Calculated properties

Zn<sub>Au</sub> (next to 6 Ag and 6 Au) in Au<sub>7</sub>Ag<sub>2</sub> (space group P-31m) (substituted fraction x = 1/21) was studied in DFT-HSE06 (remark: doubtful), where its density of states within about 0.4 eV of the Fermi level equals 0.253 states/eV per atom. a Ba<sub>2</sub>Mg<sub>2</sub>ScBi<sub>4</sub>(001) slab (space group C2/m) (7.2 Å thick) was studied in DFT-PBEsol, where its work function equals 2.99 eV. Within revTPSS, ordered MoS<sub>0.5</sub>Te<sub>1.5</sub> (space group Pm) is found to have a calculated band gap of 0.00 eV. a Ti<sub>3</sub>Ni<sub>3</sub>Ge<sub>2</sub>Si(10-10) slab (space group P-62m) (21.3 Å thick) was studied in HSE12s, where its work function equals 3.64 eV. Within DFT-r2SCAN, InSbNb2O8 (space group C2) (remark: doubtful: the cell and its end members may not have kept one structure) is found to have an energy of mixing from InNbO4 and SbNbO4 in the C2/c structure of 22.42 meV/atom. Mn2ZnC (space group P63/mmc) was studied in DFT-HSE06, where its density of states within about 0.2 eV of the Fermi level equals 0.315 states/eV per atom, its spin polarisation near the Fermi level equals -9.31 % and its largest spin moment on one atom equals 2.977 μB. Neutral V<sub>Ca</sub> (next to 6 Ge) in CaInGe (space group P6<sub>3</sub>/mmc) (36-atom host supercell) was studied in DFT-r2SCAN, where its density of states within about 0.4 eV of the Fermi level equals 0.148 states/eV per atom. Within HISS+SOC, a K<sub>2</sub>PbSnAs<sub>2</sub>(11-20) slab (space group P3m1) (4.2 Å thick) is found to have an ionization energy of 3.90 eV. a TiVMo<sub>2</sub>N<sub>4</sub>(11-20) slab (space group P-6m2) (5.6 Å thick) was studied in WC (remark: doubtful: it includes the strain energy of another functional's geometry), where its surface energy equals 2.92 J/m2. Within DFT-HSE06, an ordered Mg<sub>0.4</sub>Cd<sub>0.6</sub>S(100) slab (space group I-4m2) (8.2 Å thick) is found to have an ionization energy of 6.77 eV. an ordered InP<sub>0.4</sub>As<sub>0.6</sub>(100) slab (space group I-4m2) (6.4 Å thick) was studied in HISS, where its calculated band gap equals 1.23 eV. In the lab, InP0.4As0.6 (alloy, F-43m) shows a band gap of 0.79 eV (film, 77 K, photoluminescence). Sr<sub>3</sub>CaMgIn<sub>3</sub> (space group R3m) was studied in r2SCAN+SOC, where its density of states within about 0.4 eV of the Fermi level equals 0.550 states/eV per atom. Within DFT-PBEsol, Ga6Te3S2 (space group C2/m) is found to have a volume of 21.7 Å³/atom. Within PET-MAD-S 1.6 (machine-learned potential), an YAlSi(10-10) slab (space group P-62m) (12.1 Å thick) is found to have a surface energy of 1.18 J/m2. Cu substituting for Si (site 2 of 3) in orthorhombic BaSi2 (space group Pnma) (1 in 16) was studied in DFT-PBEsol (remark: doubtful), where its net spin moment of the cell equals 0.120 μB and its largest spin moment on one atom equals 0.007 μB. Ni<sub>Pd</sub> (12-fold site) in YPd<sub>5</sub>Al (space group P4/mmm) (substituted fraction x = 1/20) was studied in DFT-r2SCAN, where its density of states within about 0.4 eV of the Fermi level equals 0.469 states/eV per atom. Within DFT (LDA), Hf<sub>6</sub>CN<sub>2</sub> (space group P-31m) (remark: doubtful: it includes the strain energy of another functional's geometry) is found to have an energy of formation of -1.24 eV/atom. Within DFT (LDA), Pd<sub>2</sub>Sn<sub>2</sub>Te<sub>5</sub>Se<sub>3</sub> (space group P1) is found to have a calculated band gap of 0.00 eV. MnAl (manganese aluminum) (space group Pm-3m) was studied in PBEsol+DMFT, where its largest lasting moment of a d shell in the paramagnet equals 2.488 μB and its largest instantaneous moment of a d shell equals 2.917 μB. AgCu<sub>5</sub>Sn<sub>2</sub> (space group Pmm2) was studied in DFT-HSE06, where its density of states within about 0.4 eV of the Fermi level equals 0.200 states/eV per atom. Cu<sub>3</sub>TaS<sub>3</sub>Te (space group R3m) was studied in DFT-HSE06, where its calculated widest gap near the Fermi level equals 2.507 eV and its calculated gap between filled and empty levels equals 2.507 eV. Within DFT-PBEsol, the (111) facet of ThCs2I6 (space group No. 225) (6.9-Å-thick slab) is found to have an electron affinity of 2.66 eV. Within DFT-r2SCAN, an AgSnInSe<sub>3</sub>(010) slab (space group Cmcm) (13.4 Å thick) is found to have a surface energy of 0.17 J/m2. The (11-20) surface of La2Pt3NiIn2 (space group P3m1) (4.6 Å film) was studied in DFT-HSE06 (remark: doubtful: it includes the strain energy of another functional's geometry), where its surface energy equals 1.02 J/m2. Bi<sub>Ge</sub> (site 2 of 4) in SnSi<sub>2</sub>Ge<sub>3</sub> (space group P-4m2) (substituted fraction x = 1/12) was studied in DFT-r2SCAN, where its lattice constant a equals 4.104 Å, its lattice constant c equals 17.36 Å, its mean distance from the doped site to its 4 nearest neighbours equals 2.696 Å and its change in volume per atom equals 3.236 %. Fe<sub>Pt</sub> in HfIrPtNi (space group Pmmm) (substituted fraction x = 1/8) was studied in optPBE-vdW (remark: doubtful: it includes the strain energy of another functional's geometry), where its substitution energy equals 1.28 eV. Neutral V<sub>Cu</sub> (4-fold site) in CaCuO<sub>2</sub> (space group Cmmm) (32-atom host supercell) was studied in DFT (LDA), where its density of states within about 0.4 eV of the Fermi level equals 0.297 states/eV per atom. Within DFT-r2SCAN, rock-salt hafnium(IV) carbide (space group Fm-3m) is found to have a density of states within about 0.4 eV of the Fermi level of 0.120 states/eV per atom. The (110) surface of Gd<sub>2</sub>Ge<sub>2</sub>O<sub>7</sub> (gadolinium digermanate) (space group C2/m) (16.6 Å thick) was studied in HSEsol, where its electron affinity equals 2.32 eV. BaPbCu<sub>2</sub>Te<sub>4</sub> (space group Imma) was studied in DFT-r2SCAN, where its density equals 6.724 g/cm³, its mean distance to the nearest neighbour equals 2.776 Å, its lattice constant a equals 6.836 Å, its lattice constant b equals 6.846 Å, its lattice constant c equals 20.73 Å and its mean distance from Ba to its 14 nearest neighbours equals 3.751 Å. As<sub>P</sub> in hexagonal bismuth orthophosphate (space group P3<sub>1</sub>21) (substituted fraction x = 1/6) was studied in DFT-HSE06 (remark: doubtful: it includes the strain energy of another functional's geometry), where its substitution energy equals 4.08 eV. Within HISS, the (010) surface of Ti2VSi3 (space group Amm2) (9.3 Å film) is found to have a calculated band gap of 0.00 eV.